Calculated properties

rhodium metal, at 10 GPa by MS2 => average volume per atom 13 Å³ per atom; vs expt.: Rh (Fm-3m) at ambient pressure: volume = 13.75 Å³/atom (diffraction)
MgF2 in Pa-3, at 20 GPa by GGA-PBEsol => average volume per atom 9 Å³ per atom; vs expt.: MgF2 (P42/mnm) at ambient pressure: volume = 10.87 Å³/atom (diffraction)
ZrWC in Fmmm by PET-MAD-S 1.6 (machine-learned potential) => average volume per atom 13 Å³ per atom
TaVN2 in Imm2, uniaxial strain ∥ [010]: -1.5% by PET-OMAD-S (machine-learned potential) => average volume per atom 10 Å³ per atom
titanium orthosilicate in Cmmm, -1.5% biaxial strain parallel to (010) by GGA-PBE => average volume per atom 9 Å³ per atom
hcp Ru in P63/mmc, at 4 GPa by WC => average volume per atom 13 Å³ per atom; vs expt.: Ru (P63/mmc) at ambient pressure: volume = 13.55 Å³/atom (diffraction)
MoVF6Cl2 in Fm-3m by PET-OMat-S (machine-learned potential) (remark: not the ground state) => average volume per atom 14 Å³ per atom
Mg2GeSiN4 in I-4, at 2.5 GPa by PET-OMAD-S (machine-learned potential) => average volume per atom 11 Å³ per atom
AgAl in R-3m by GGA-PBEsol => average volume per atom 16 Å³ per atom
Zn2SSe in P3m1 by PET-OMat-S (machine-learned potential) => average volume per atom 22 Å³ per atom
Ca4HfN4 in P-1 by GGA-PBEsol => average volume per atom 16 Å³ per atom
Ag2CuSn in Pmm2, +0.5% uniaxial strain along [001] by GGA-PBEsol => average volume per atom 17 Å³ per atom
SiC in P3m1 by PET-OMat-S (machine-learned potential) => average volume per atom 10 Å³ per atom; vs expt.: SiC (24-layer polytype, R3m): volume = 10.37 Å³/atom (diffraction)
Ga3P2Bi in I-4m2 by LDA => average volume per atom 23 Å³ per atom
HfSiC2 in R3m, +3% biaxial strain parallel to (0001) by SevenNet-l3i5+D3(BJ) (machine-learned potential) => average volume per atom 14 Å³ per atom
FeB-type LaSi in Pnma by r²SCAN => average volume per atom 26 Å³ per atom; vs expt.: volume = 25.16 Å³/atom (diffraction)
LiZn2InSe4 in I-42m, at 0.5 GPa by CHGNet 0.3.0 (machine-learned potential) => average volume per atom 25 Å³ per atom
Ni6GeSi5 in Pmm2, -2.4% biaxial strain parallel to (001) by GGA-PBEsol => average volume per atom 11 Å³ per atom
CuTiO2 in R-3m, +3% biaxial strain parallel to (0001) by PET-OMat-S (machine-learned potential) => average volume per atom 12 Å³ per atom
ordered CdTe0.75Se0.25 in P-43m by PET-OMAD-S (machine-learned potential) => average volume per atom 33 Å³ per atom
ordered Zr0.5Ti0.5O2 in P2/c by GGA-PBE => average volume per atom 13 Å³ per atom
Ga2AlP3 in P3m1 by r²SCAN => average volume per atom 21 Å³ per atom
InGaSe2 in R3m, +2% biaxial strain in the (0001) plane by PET-OMat-S+D3(BJ) (machine-learned potential) => average volume per atom 27 Å³ per atom
antiperovskite Na3OCl by LDA => average volume per atom 17 Å³ per atom; vs expt.: volume = 18.18 Å³/atom (diffraction)